Fe6AlSnC2 (space group Fm-3m) / DFT (r2SCAN) / theoretical band gap: 0.00 eV
In₂BPAs₂ (space group Imm2) / revTPSS / theoretical band gap: 0.00 eV
NbTiMoS6 (space group P3m1), -2% biaxial strain in the (0001) plane / GFN1-xTB (tight binding) (remark: doubtful: it relaxed to a cell whose proportions differ from the given one's by over 8%) / theoretical band gap: 0.00 eV
Y₃Si₂C₂ (space group I4/mmm), at the lattice parameters of U₃Si₂C₂ / HISS (remark: doubtful: it relaxed to a cell whose proportions differ from the given one's by over 8%) / theoretical band gap: 0.00 eV
Ba₂SrFe₃O₉ (space group P3̄m1), [112̄0]–[11̄00] shear strain: +0.75% / HISS / theoretical band gap: 0.00 eV
Au (space group Fm-3m), +1.5% biaxial strain in the (111) plane, other dimensions held / rSCAN / theoretical band gap: 0.00 eV [experiment: unstrained Au (Fm-3m): band gap = 0 eV (a metal, no gap)]
Mg₂ScMoO₆ (space group C2/m) / hybrid DFT (HSE06) / theoretical band gap: 1.57 eV
C16H10HgN4O2 (space group P-1) / GLLB-SC / theoretical band gap: 2.99 eV